DFT results

AM05 run on tetragonal InAlS₂ in No. 140 finished: volume = 23 Å³/atom
SCAN run on C40 VSi₂, -1% biaxial strain parallel to (112̄0) finished: volume = 12 Å³/atom; vs measured: unstrained VSi2 (P6422): volume 12.82 Å³/atom (diffraction)
LDA run on tetragonal LiCa₂SbO in No. 123 finished: volume = 19 Å³/atom
PET-OMat-S+D3(BJ) (machine-learned potential) run on trigonal LaYCu₂S₄ in No. 164 finished: volume = 27 Å³/atom
r2SCAN+SOC run on orthorhombic K₂PtSe₂ in No. 71 finished: volume = 27 Å³/atom
PET-OMat-S (machine-learned potential) run on tetragonal Y₂BiO₂ in No. 139, +4.5% axial strain in the [100] direction finished: volume = 21 Å³/atom
r2SCAN+rVV10 run on cubic ZrRuFePb in No. 216 finished: volume = 16 Å³/atom
PET-OMat-S (machine-learned potential) run on rhombohedral LaZnPO in No. 166 finished: volume = 19 Å³/atom